{"formula": "tetragonal TaCoO4", "sg": "I41md, No. 109", "xc": "DFT-r2SCAN", "mean atomic volume [A^3/atom]": 10}
{"formula": "hexagonal MgLi6Na6", "sg": "P6/mmm, No. 191", "xc": "DFT-r2SCAN", "calculated density [g/cm³]": 0.91, "energy above the convex hull of competing phases [meV per atom]": 100, "cohesive energy of the solid [eV per atom]": 1.26, "density of states at the Fermi energy [per eV per atom]": 0.52}
{"formula": "tetragonal CsCl2", "sg": "I4/mmm, No. 139", "xc": "G0W0@r2SCAN", "offset of the lowest direct bandgap above the fundamental bandgap in one-shot GW before excitonic corrections [eV]": 0.00}
{"formula": "TmAuSi", "sg": "P63/mmc", "xc": "DFT-PBE", "mean atomic volume [A^3/atom]": 20}
{"formula": "tetragonal BiZrY", "sg": "I4/mmm, No. 139", "xc": "DFT-r2SCAN", "calculated density [g/cm³]": 8.10, "cohesive energy of the solid [eV per atom]": 4.71, "density of states at the Fermi energy [per eV per atom]": 0.866}
{"formula": "orthorhombic Mn2CuPbAgTe4", "sg": "Fmm2, No. 42", "xc": "DFT-r2SCAN", "mean atomic volume [A^3/atom]": 31}
{"formula": "Ca6NiAl2", "sg": "Immm", "xc": "DFT-r2SCAN", "net spin moment [Bohr magnetons per atom]": 0.0}
{"formula": "orthorhombic MnBe2O3", "sg": "Pbca, No. 61", "xc": "r2SCAN+U+rVV10", "calculated density [g/cm³]": 3.87}
{"formula": "orthorhombic SiH3F", "sg": "Cmc21, No. 36", "xc": "DFT-HSE06", "computed smallest direct band-gap energy Eg,dir [eV]": 7.36}
{"formula": "hexagonal RhFeSr2O6", "sg": "P-6m2, No. 187", "xc": "DFT-r2SCAN", "calculated density [g/cm³]": 5.88, "energy above the convex hull of competing phases [meV per atom]": 47, "cohesive energy of the solid [eV per atom]": 5.10}
{"formula": "rhombohedral Ta2AgKO6", "sg": "R32, No. 155", "xc": "DFT-r2SCAN", "calculated density [g/cm³]": 8.03, "energy above the convex hull of competing phases [meV per atom]": 19, "cohesive energy of the solid [eV per atom]": 6.24}
{"formula": "tetragonal MgCs3Br5", "sg": "I4/mcm, No. 140", "xc": "r2SCAN+rVV10", "computed energy gap [eV]": 4.6}
{"formula": "monoclinic LaSr3P3", "sg": "Cc, No. 9", "case": "temperature: 300, doping: 20", "xc": "r2SCAN with spin-orbit coupling", "n-type conductivity mass at 300 K and a doping level of 10²⁰ cm⁻³ [m0]": 1.73, "n-type PF_max (300 K, τ = 10 fs) [μW/(cm K²)]": 22.9, "n-type PF_max (best axis, 300 K, τ = 10 fs) [μW/(cm K²)]": 26.0, "hole m*_cond at p = 10²⁰ cm⁻³ and 300 K [m0]": 0.68, "p-type PF_max (300 K, τ = 10 fs) [μW/(cm K²)]": 6.6, "(S²σ)_max for hole doping along the highest-PF axis (CRTA, τ = 10 fs, T = 300 K) [μW/(cm K²)]": 7.1}
{"formula": "ScNi2B2", "sg": "Cmmm", "xc": "DFT-r2SCAN", "mean atomic volume [A^3/atom]": 10}
{"formula": "CsAu3Tl2Sb2", "sg": "R-3m", "case": "no spin", "xc": "r2SCAN+rVV10", "shear modulus of elasticity [GPa]": 5, "modulus of elasticity in tension [GPa]": 15}
{"formula": "tetragonal BiMgNa", "sg": "P4/nmm, No. 129", "xc": "DFT-HSE06", "computed smallest direct band-gap energy Eg,dir [eV]": 0.69}
{"formula": "triclinic NbHf2YO8", "sg": "P1, No. 1", "xc": "DFT-r2SCAN", "calculated density [g/cm³]": 7.81, "cohesive energy of the solid [eV per atom]": 7.40}
{"formula": "monoclinic Ni5La2B4", "sg": "C2/m, No. 12", "lab value": "volume 13.41 Å³/atom (diffraction)", "xc": "DFT-r2SCAN", "mean atomic volume [A^3/atom]": 13}
{"formula": "cubic NiCaO2", "sg": "Fd-3m, No. 227", "xc": "r2SCAN+U", "maximum local magnetic moment [μB]": 1.70, "saturation magnetization [T]": 0.52}
{"formula": "rhombohedral VCrFe2O6", "sg": "R-3, No. 148", "xc": "DFT-r2SCAN", "computed smallest direct band-gap energy Eg,dir [eV]": 0.25}
{"formula": "monoclinic Ho2B3F15", "sg": "C2, No. 5", "xc": "DFT-HSE06", "remark": "4f moments left out", "net spin moment [Bohr magnetons per atom]": 0.0}
{"formula": "orthorhombic Pb2OF2", "sg": "Pnma, No. 62", "lab value": "Pb2OF2 (phase not stated): density 8.16 g/cm³ (tetragonal)", "xc": "r2SCAN+rVV10", "calculated density [g/cm³]": 8.69, "energy above the convex hull of competing phases [meV per atom]": 14, "cohesive energy of the solid [eV per atom]": 4.22}
{"formula": "Ca2CdSnS4", "sg": "Pmm2", "case": "gap: HSE06, wavelength: 589, thickness: 500", "xc": "an independent-particle absorption spectrum (r2SCAN, shifted to HSE06's gap)", "computed optical absorption edge minus bandgap [eV]": 1.32, "variation of the optical absorption onset with polarisation [eV]": 0.22, "α at λ = 589 nm [per μm]": 6.33, "theoretical maximum solar cell efficiency for a film 500 nm thick [%]": 4.8, "optical constant n at 589 nm": 3.94, "birefringence at 589 nm": 0.695}
{"formula": "tetragonal BeNi6V", "sg": "P4/mmm, No. 123", "xc": "DFT-r2SCAN", "mean atomic volume [A^3/atom]": 10}
{"formula": "orthorhombic Cr3CN", "sg": "Cmcm, No. 63", "xc": "DFT-r2SCAN", "calculated density [g/cm³]": 6.60, "energy above the convex hull of competing phases [meV per atom]": 132, "cohesive energy of the solid [eV per atom]": 4.79, "density of states at the Fermi energy [per eV per atom]": 0.59}
{"formula": "trigonal Mo2Co3Br12", "sg": "P31m, No. 157", "xc": "r2SCAN+U+rVV10", "net spin moment [Bohr magnetons per atom]": 0.5}
{"formula": "tetragonal CdNa2GeS4", "sg": "I-4, No. 82", "xc": "HSEsol", "formation enthalpy [eV per atom]": -0.9}
{"formula": "orthorhombic BaTeS3", "sg": "Pnma, No. 62", "xc": "DFT-HSE06", "computed energy gap [eV]": 2.7}
{"formula": "monoclinic BPO4", "sg": "Pc, No. 7", "lab value": "BPO4 (tetragonal I-4): electronic permittivity 2.7 (single crystal, in the basal plane, 300 K, FTIR reflectivity)", "xc": "DFT-r2SCAN", "electronic contribution to the dielectric constant from r2SCAN": 2.50}
{"formula": "trigonal NbKSiO5", "sg": "P-3m1, No. 164", "xc": "DFT-r2SCAN", "mean atomic volume [A^3/atom]": 14}
{"formula": "RbNa2CuSe2", "sg": "I4/mmm", "xc": "r2SCAN+rVV10", "net spin moment [Bohr magnetons per atom]": 0.0}
{"formula": "monoclinic La(OH)3·H2O", "sg": "Cm, No. 8", "xc": "r2SCAN+D4", "calculated density [g/cm³]": 3.60, "energy above the convex hull of competing phases [meV per atom]": 66}